We ran DFT (PBE) on a sheet of SnSSe (remark: doubtful) and found that its electron affinity is 5.80 eV. We ran DFT (PBE) on CoIrSi₂ (P2₁, no. 4) and found that its mean distance from the Ir site to its 13 nearest neighbours is 2.664 Å. When a sheet of GeSe (-1.6% uniaxial strain in its plane, at right angles to a shortest lattice vector) is calculated with DFT (PBE) (remark: doubtful), the electron affinity is 3.83 eV. We ran DFT (PBE) on ordered In₁.₅Al₀.₅O₃ (Cm, no. 8) and found that its volume is 12.7 Å³ per atom. We ran DFT (PBE) on KLiHI (P4mm, no. 99) (ε_biax = +3% in the (100) plane, all other strains zero) (remark: doubtful) and found that its hole mass (harmonic mean over directions) is 0.718 m_e. We ran DFT-LDA on ordered Ga₀.₅Al₁.₅NP (Pm, no. 6) and found that its hole mass (harmonic mean over directions) is 0.428 m_e. When Ba₂FeVO₆ (Pmm2, no. 25) (biaxial ε_∥ = -4.5%, (100) plane) is calculated with DFT (PBEsol), the lattice constant a is 3.977 Å, the lattice constant b is 7.682 Å, the lattice constant c is 3.779 Å, the density is 6.867 g/cm³, the mean distance to the nearest neighbour is 2.050 Å and the shortest distance from V to its first shell of neighbours is 1.847 Å. When In₂AlSb₂As (P3m1, no. 156) is calculated with DFT (PBEsol), the elastic constant C44 is 21.76 GPa, the Poisson's ratio (Hill average) is 0.294, the Vickers hardness (empirical estimate) is 3.594 GPa, the longitudinal speed of sound in a polycrystal is 3.965 km/s, the transverse speed of sound in a polycrystal is 2.142 km/s and the elastic Debye temperature is 227.4 K. When LaSn₂ (Cmmm, no. 65) is calculated with DFT (PBE), the density of states within about 0.2 eV of the Fermi level is 0.514 states/eV per atom. When ordered Si₁.₅Ge₀.₅C (Cm, no. 8) (at p = 6 GPa) is calculated with DFT (PBEsol), the lattice constant a is 16.81 Å, the lattice constant b is 2.866 Å, the lattice constant c is 6.623 Å, the density is 3.998 g/cm³, the mean distance to the nearest neighbour is 1.888 Å and the shortest distance from Si to its first shell of neighbours is 1.819 Å. Experimentally, TiN (Fm-3m) has a formation enthalpy of -338.1 kJ/mol, or -1.752 eV/atom (cubic, 298 K). We ran DFT (PBE) on rock-salt titanium nitride and found that its formation energy is -1.81 eV per atom. When α-NaVO3 (C2/c) (+2% biaxial strain in the (001) plane, other dimensions held) is calculated with DFT (PBE), the energy relative to the unstrained cell is 1.554 meV/atom and the mean in-plane stress, positive in tension is 1.096 GPa. We ran rev-vdW-DF2 on ZnGeO₂ (Cm, no. 8) and found that its volume is 13.3 Å³ per atom. When SnSi₅C₆ (P3m1, no. 156) (biaxial ε_∥ = +2.4%, (0001) plane) is calculated with HSE06@PBE, the calculated smallest direct gap is 3.590 eV. We ran MACE-MPA-0 (machine-learned potential) on In3AlGaN5 (Cm) and found that its volume is 13.9 Å³ per atom. When SnHfNb₂S₈ (P3m1, no. 156) is calculated with PBE+D3(BJ), the density is 5.062 g/cm³, the mean distance to the nearest neighbour is 2.513 Å, the lattice constant a is 3.488 Å, the lattice constant c is 23.02 Å and the mean distance from the Hf site to its 6 nearest neighbours is 2.517 Å. We ran PBE+D3(BJ) on AlB₇N₈ (Imm2, no. 44) and found that its volume is 9.5 Å³ per atom. We ran HSE06@PBE on YAlO3 (R32) (+1% biaxial strain in the (0001) plane) and found that its calculated smallest direct gap is 5.830 eV. We ran DFT (PBE) on TaTe4 (P4/mcc) (-3.6% biaxial strain in the (001) plane) and found that its mean in-plane stress, positive in tension is -3.842 GPa. We ran DFT-LDA on CaTaCo5Ni5 (Cmm2) and found that its density is 9.358 g/cm³, its mean distance to the nearest neighbour is 2.365 Å, its lattice constant a is 4.655 Å, its lattice constant b is 8.004 Å, its lattice constant c is 7.706 Å and its mean distance from the Ta site to its 18 nearest neighbours is 2.890 Å. We ran MEAM (force field) on MnFe₂Co₂ (Fmmm, no. 69) (ε_biax = -3% in the (001) plane, all other strains zero) and found that its energy relative to the unstrained cell is 30.46 meV/atom and its mean in-plane stress, positive in tension is -15.21 GPa. We ran vdW-DF-cx on Cs2FI (R-3m) and found that its bulk modulus is 16 GPa. In experiments on SrF2 (Fm-3m), the volume is 16.26 Å³/atom (diffraction). When cubic strontium fluoride is calculated with DFT-LDA, the volume is 15.1 Å³ per atom. We ran PET-OMAD-S (machine-learned potential) on ordered Si₀.₅Sn₀.₅ (Cm, no. 8) (biaxial ε_∥ = +1%, (010) plane) and found that its energy relative to the unstrained cell is 1.624 meV/atom and its mean in-plane stress, positive in tension is 1.001 GPa. When sodium disilicate (Ccc2, no. 37) (biaxial ε_∥ = +1%, (001) plane) is calculated with HSE06@PBE, the calculated smallest direct gap is 6.328 eV. In the lab, ZnCO3 (R-3c) shows a volume of 9.39 Å³/atom (diffraction). We ran r2SCAN meta-GGA on smithsonite (ZnCO3) (R-3c) and found that its volume is 9.3 Å³ per atom. We ran DFT (PBE) on TiNiSi2 (P4/mmm) (+1% biaxial strain in the (001) plane) and found that its volume is 13.0 Å³ per atom. We ran GFN1-xTB (tight binding) on ordered Si₀.₅Ge₀.₅ (C2/c, no. 15) (at p = 1.5 GPa) and found that its volume is 22.7 Å³ per atom. When CuGaAl (F4̄3m, no. 216) is calculated with r2SCAN meta-GGA, the volume is 15.7 Å³ per atom. We ran rev-vdW-DF2 on ordered Sn₀.₅Ge₀.₅O₂ (Cmmm, no. 65) and found that its volume is 11.2 Å³ per atom. In experiments on unstrained MnPd (CuAuI type, P4/mmm), the ordered moment is 4.4 μB (for Mn, 298 K, neutron diffraction). When L10 MnPd ([100]–[001] shear strain: +5.4%) is calculated with DFT (PBEsol), the largest spin moment on one atom is 3.792 μB. We ran DFT (PBEsol) on RbThCuS₃ (Cmcm, no. 63) and found that its shear modulus (Hill average) is 17.62 GPa, its Young's modulus (Hill average) is 45.15 GPa, its Poisson's ratio (Hill average) is 0.282, its longitudinal speed of sound in a polycrystal is 3.342 km/s and its transverse speed of sound in a polycrystal is 1.843 km/s.